DFT results

GaPd₂SbTi₂ (space group I4̄2d), (110) face, t_film = 6.4 Å
functional: LDA
remark: doubtful: it includes the strain energy of another functional's geometry
surface energy: 1.95 J/m2

alpha-TeO2 (space group P41212), W substituting for Te, 1 in 8
functional: HSE06
calculated largest energy gap near the Fermi level: 1.297 eV
calculated energy gap between occupied and unoccupied states: 1.272 eV
net μ_spin per cell: 2 Bohr magnetons
expt.: undoped TeO2 (P41212): optical gap = 3.5 eV

AgCs₄I₃ (space group Cmmm), Te atom occupying an I lattice site (Te_I) (site 2 of 2), 1-in-12 replacement
functional: r2SCAN
remark: doubtful
largest local spin magnetic moment μ_spin: 0.549 Bohr magnetons

Ba4Sc3O10 (space group I4/mmm), neutral Ba vacancy (9-fold site), 34-atom cell
functional: vdW-DF3-opt1
D(E) averaged from about 0.4 eV below to about 0.4 eV above E_F: 1.087 states/eV per atom

As₂BIn₃Sb₂ (space group Cmm2)
functional: PBEsol
V/N: 26.7 Å^3/atom

NaNbO3 (space group R3c)
functional: PBEsol
unit-cell edge length a: 5.489 Å
unit cell dimension c: 13.72 Å
expt.: a = 5.481, c = 13.685 Å (12 K, neutron powder diffraction)

AgCaCuSi₂ (space group I4̄m2)
functional: HSE06
D(E) averaged from about 0.2 eV below to about 0.2 eV above E_F: 0.235 states/eV per atom

BiNbO₄ (space group Cmc2₁), (110) face, t_film = 3.8 Å
functional: PBEsol
surface energy: 0.40 J/m2